First-principles data

PBEsol on HSE06 bands + spin-orbit coupling run on β-beryllium oxide finished: direction-averaged μe at 300 K = 449.7 cm²/(V s), mobility of electrons within the basal plane at T = 300 K = 420.6 cm²/(V s), electron mobility parallel to c at 300 K = 507.8 cm²/(V s)
PBEsol on HSE06 bands + spin-orbit coupling run on trigonal AlInN3Sc (P3m1) finished: direction-averaged μe at 300 K = 178.6 cm²/(V s), mobility of electrons within the basal plane at T = 300 K = 185.5 cm²/(V s), electron mobility parallel to c at 300 K = 164.7 cm²/(V s), longitudinal electron mobility (parallel to stress, 300 K) = 164.7 cm²/(V s), electron mobility μe at 300 K averaged over directions normal to the stress axis = 185.5 cm²/(V s), 300 K hole mobility μp, avg. over crystal directions = 81.98 cm²/(V s)
PBEsol on HSE06 bands + spin-orbit coupling run on zinc blende ZnS (F-43m), ε_[110] = -1%, uniaxial finished: direction-averaged μe at 300 K = 465.3 cm²/(V s), longitudinal electron mobility (parallel to stress, 300 K) = 454.7 cm²/(V s), electron mobility μe at 300 K averaged over directions normal to the stress axis = 470.6 cm²/(V s), 300 K hole mobility μp, avg. over crystal directions = 61.01 cm²/(V s), hole mobility along the stress direction at 300 K = 103.9 cm²/(V s), average μh normal to the stress axis at 300 K = 39.55 cm²/(V s) [expt.: ZnS (cubic, -43m, F-43m): electron mobility 165 cm²/(V s) (300 K, undoped); unstrained ZnS (β, zincblende, F-43m): hole mobility 10 cm²/(V s)]
PBEsol on HSE06 bands + spin-orbit coupling run on tetragonal B2NP (I-42d), biaxial ε∥ = +1.5%, (110) plane finished: direction-averaged μe at 300 K = 565.9 cm²/(V s), average electron mobility μe parallel to the strain plane at 300 K = 562.3 cm²/(V s), cross-plane electron mobility (normal to the strained plane, 300 K) = 573.1 cm²/(V s), 300 K hole mobility μp, avg. over crystal directions = 168.0 cm²/(V s), in-plane averaged hole mobility μh (strained plane, T = 300 K) = 119.1 cm²/(V s), hole mobility μh normal to the plane of strain at 300 K = 265.9 cm²/(V s)
PBEsol on HSE06 bands + spin-orbit coupling run on GaBNP (P3m1), +1.2% biaxial strain in the (0001) plane finished: direction-averaged μe at 300 K = 955.9 cm²/(V s), average electron mobility μe parallel to the strain plane at 300 K = 842.6 cm²/(V s), cross-plane electron mobility (normal to the strained plane, 300 K) = 1182 cm²/(V s), 300 K hole mobility μp, avg. over crystal directions = 189.1 cm²/(V s), in-plane averaged hole mobility μh (strained plane, T = 300 K) = 245.5 cm²/(V s), hole mobility μh normal to the plane of strain at 300 K = 76.25 cm²/(V s)
PBEsol on HSE06 bands + spin-orbit coupling run on AlBNP (P3m1), -1% uniaxial strain along [11-20] finished: direction-averaged μe at 300 K = 359.0 cm²/(V s), longitudinal electron mobility (parallel to stress, 300 K) = 294.8 cm²/(V s), electron mobility μe at 300 K averaged over directions normal to the stress axis = 391.1 cm²/(V s), 300 K hole mobility μp, avg. over crystal directions = 252.5 cm²/(V s), hole mobility along the stress direction at 300 K = 493.2 cm²/(V s), average μh normal to the stress axis at 300 K = 132.2 cm²/(V s)
PBEsol on HSE06 bands + spin-orbit coupling run on Al2PAs (P-4m2), +4.5% biaxial strain in the (001) plane (remark: doubtful) finished: direction-averaged μe at 300 K = 368.4 cm²/(V s), average electron mobility μe parallel to the strain plane at 300 K = 464.1 cm²/(V s), cross-plane electron mobility (normal to the strained plane, 300 K) = 177.1 cm²/(V s)
PBEsol on HSE06 bands + spin-orbit coupling run on tetragonal BeS2Zn (P-4m2), ε_[001] = -1.2%, uniaxial finished: direction-averaged μe at 300 K = 114.7 cm²/(V s), longitudinal electron mobility (parallel to stress, 300 K) = 113.1 cm²/(V s), electron mobility μe at 300 K averaged over directions normal to the stress axis = 115.4 cm²/(V s), 300 K hole mobility μp, avg. over crystal directions = 88.97 cm²/(V s), hole mobility along the stress direction at 300 K = 90.97 cm²/(V s), average μh normal to the stress axis at 300 K = 87.97 cm²/(V s)
PBEsol on HSE06 bands + spin-orbit coupling run on trigonal InN2Sc (P3m1), biaxial ε∥ = +2.4%, (0001) plane finished: direction-averaged μe at 300 K = 434.9 cm²/(V s), average electron mobility μe parallel to the strain plane at 300 K = 542.5 cm²/(V s), cross-plane electron mobility (normal to the strained plane, 300 K) = 219.9 cm²/(V s)
PBEsol on HSE06 bands + spin-orbit coupling run on wurtzite ZnO (P63mc), at 2 GPa finished: direction-averaged μe at 300 K = 296.9 cm²/(V s), mobility of electrons within the basal plane at T = 300 K = 321.3 cm²/(V s), electron mobility parallel to c at 300 K = 248.3 cm²/(V s) [expt.: ZnO (hexagonal, P63mc): electron mobility 150 cm²/(V s) (single crystal, 9.3e+16 carriers per cm³, in the basal plane, Hall mobility, hydrothermal, n-type); ZnO (wurtzite, P63mc) at ambient pressure: electron mobility 170 cm²/(V s) (single crystal, along c, 300 K, Hall mobility); ZnO (zincite, P63mc) at ambient pressure: electron mobility 200 cm²/(V s) (lattice mobility)]
PBEsol on HSE06 bands + spin-orbit coupling run on 2H-silicon carbide (P6_3mc) finished: direction-averaged μe at 300 K = 1572 cm²/(V s), mobility of electrons within the basal plane at T = 300 K = 1294 cm²/(V s), electron mobility parallel to c at 300 K = 2128 cm²/(V s), average electron mobility μe parallel to the strain plane at 300 K = 1711 cm²/(V s), cross-plane electron mobility (normal to the strained plane, 300 K) = 1294 cm²/(V s), 300 K hole mobility μp, avg. over crystal directions = 133.8 cm²/(V s) [expt.: SiC (4H, P63mc): electron mobility 1000 cm²/(V s), electron mobility 0.1 m²/(V s) (along c); SiC (6H, P63mc): electron mobility 400 cm²/(V s) (in the basal plane); SiC (phase not stated): hole mobility 40 cm²/(V s) (300 K, drift mobility, highest value obtained)]
PBEsol on HSE06 bands + spin-orbit coupling run on B3 beryllium selenide, ε_[110] = -1.2%, uniaxial finished: direction-averaged μe at 300 K = 594.5 cm²/(V s), longitudinal electron mobility (parallel to stress, 300 K) = 519.3 cm²/(V s), electron mobility μe at 300 K averaged over directions normal to the stress axis = 632.1 cm²/(V s), 300 K hole mobility μp, avg. over crystal directions = 372.9 cm²/(V s), hole mobility along the stress direction at 300 K = 622.9 cm²/(V s), average μh normal to the stress axis at 300 K = 247.9 cm²/(V s)
PBEsol on HSE06 bands + spin-orbit coupling run on rhombohedral InNaSe2 (R-3m), 4 GPa finished: direction-averaged μe at 300 K = 105.4 cm²/(V s), mobility of electrons within the basal plane at T = 300 K = 112.0 cm²/(V s), electron mobility parallel to c at 300 K = 92.18 cm²/(V s), 300 K hole mobility μp, avg. over crystal directions = 16.47 cm²/(V s), hole drift mobility μp (⊥ c, T = 300 K) = 22.31 cm²/(V s), μh,c (300 K) = 4.787 cm²/(V s)
PBEsol on HSE06 bands + spin-orbit coupling run on tetragonal Al2AsSb (P-4m2), biaxial ε∥ = -0.75%, (001) plane finished: direction-averaged μe at 300 K = 1443 cm²/(V s), average electron mobility μe parallel to the strain plane at 300 K = 1477 cm²/(V s), cross-plane electron mobility (normal to the strained plane, 300 K) = 1376 cm²/(V s)
PBEsol on HSE06 bands + spin-orbit coupling run on trigonal AlN2Sc (P3m1), biaxial ε∥ = -3%, (0001) plane finished: direction-averaged μe at 300 K = 47.89 cm²/(V s), average electron mobility μe parallel to the strain plane at 300 K = 70.66 cm²/(V s), cross-plane electron mobility (normal to the strained plane, 300 K) = 2.352 cm²/(V s), 300 K hole mobility μp, avg. over crystal directions = 20.38 cm²/(V s), in-plane averaged hole mobility μh (strained plane, T = 300 K) = 22.71 cm²/(V s), hole mobility μh normal to the plane of strain at 300 K = 15.73 cm²/(V s)
PBEsol on HSE06 bands + spin-orbit coupling run on tetragonal AsB3N2 (I-4m2), biaxial ε∥ = -0.8%, (001) plane finished: direction-averaged μe at 300 K = 474.0 cm²/(V s), average electron mobility μe parallel to the strain plane at 300 K = 423.8 cm²/(V s), cross-plane electron mobility (normal to the strained plane, 300 K) = 574.4 cm²/(V s), 300 K hole mobility μp, avg. over crystal directions = 91.31 cm²/(V s), in-plane averaged hole mobility μh (strained plane, T = 300 K) = 135.0 cm²/(V s), hole mobility μh normal to the plane of strain at 300 K = 3.872 cm²/(V s)
PBEsol on HSE06 bands + spin-orbit coupling run on rhombohedral RbS2Sc (R-3m) finished: direction-averaged μe at 300 K = 36.93 cm²/(V s), mobility of electrons within the basal plane at T = 300 K = 41.39 cm²/(V s), electron mobility parallel to c at 300 K = 28.01 cm²/(V s)
PBEsol on HSE06 bands + spin-orbit coupling run on InB3N4 (P-43m), +0.75% biaxial strain in the (001) plane finished: direction-averaged μe at 300 K = 109.8 cm²/(V s), average electron mobility μe parallel to the strain plane at 300 K = 146.9 cm²/(V s), cross-plane electron mobility (normal to the strained plane, 300 K) = 35.52 cm²/(V s)
PBEsol on HSE06 bands + spin-orbit coupling run on tetragonal magnesium hydride, ε_[110] = +1%, uniaxial finished: direction-averaged μe at 300 K = 293.6 cm²/(V s), longitudinal electron mobility (parallel to stress, 300 K) = 352.1 cm²/(V s), electron mobility μe at 300 K averaged over directions normal to the stress axis = 264.3 cm²/(V s)
PBEsol on HSE06 bands + spin-orbit coupling run on zinc blende gallium phosphide, biaxial ε∥ = +2.4%, (001) plane finished: direction-averaged μe at 300 K = 475.4 cm²/(V s), average electron mobility μe parallel to the strain plane at 300 K = 625.2 cm²/(V s), cross-plane electron mobility (normal to the strained plane, 300 K) = 175.8 cm²/(V s), 300 K hole mobility μp, avg. over crystal directions = 631.6 cm²/(V s), in-plane averaged hole mobility μh (strained plane, T = 300 K) = 495.1 cm²/(V s), hole mobility μh normal to the plane of strain at 300 K = 904.5 cm²/(V s) [expt.: unstrained GaP (zinc blende, F-43m): electron mobility 190 cm²/(V s) (300 K); unstrained GaP (zincblende, F-43m): hole mobility 150 cm²/(V s) (300 K)]
PBEsol on HSE06 bands + spin-orbit coupling run on BN (F-43m), +2.4% uniaxial strain along [001] finished: direction-averaged μe at 300 K = 1038 cm²/(V s), longitudinal electron mobility (parallel to stress, 300 K) = 1319 cm²/(V s), electron mobility μe at 300 K averaged over directions normal to the stress axis = 897.5 cm²/(V s), 300 K hole mobility μp, avg. over crystal directions = 445.2 cm²/(V s), hole mobility along the stress direction at 300 K = 483.8 cm²/(V s), average μh normal to the stress axis at 300 K = 426.0 cm²/(V s) [expt.: BN (cubic, F-43m): hole mobility 500 cm²/(V s) (5e+18 carriers per cm³, Hall mobility, p-type); BN (zincblende, F-43m): electron mobility 200 cm²/(V s) (n-type, highest achieved, donor density 6e16 cm-3)]
PBEsol on HSE06 bands + spin-orbit coupling run on CuAu-ordered AlGaN2 (P-4m2) (remark: doubtful) finished: direction-averaged μe at 300 K = 1051 cm²/(V s), mobility of electrons within the basal plane at T = 300 K = 1118 cm²/(V s), average electron mobility μe parallel to the strain plane at 300 K = 1118 cm²/(V s) [expt.: Al0.5Ga0.5N (alloy, P63mc): electron mobility 33.6 cm²/(V s) (film, doped, 1.4e+18 carriers per cm³, 295 K, Hall mobility, van der Pauw Hall effect), electron mobility 74 cm²/(V s) (film, 4.4e+18 carriers per cm³, n-type, Si-In co-doped)]
PBEsol on HSE06 bands + spin-orbit coupling run on trigonal GaGeHSr (P3m1), biaxial ε∥ = +0.5%, (0001) plane finished: direction-averaged μe at 300 K = 216.9 cm²/(V s), average electron mobility μe parallel to the strain plane at 300 K = 293.6 cm²/(V s), cross-plane electron mobility (normal to the strained plane, 300 K) = 63.54 cm²/(V s), 300 K hole mobility μp, avg. over crystal directions = 363.1 cm²/(V s), in-plane averaged hole mobility μh (strained plane, T = 300 K) = 420.8 cm²/(V s), hole mobility μh normal to the plane of strain at 300 K = 247.6 cm²/(V s)
PBEsol on HSE06 bands + spin-orbit coupling run on zinc blende ZnTe finished: direction-averaged μe at 300 K = 1421 cm²/(V s), average electron mobility μe parallel to the strain plane at 300 K = 1421 cm²/(V s), cross-plane electron mobility (normal to the strained plane, 300 K) = 1421 cm²/(V s), 300 K hole mobility μp, avg. over crystal directions = 167.1 cm²/(V s), in-plane averaged hole mobility μh (strained plane, T = 300 K) = 167.1 cm²/(V s), hole mobility μh normal to the plane of strain at 300 K = 167.1 cm²/(V s) [expt.: electron mobility 340 cm²/(V s) (298 K), hole mobility 100 cm²/(V s) (298 K)]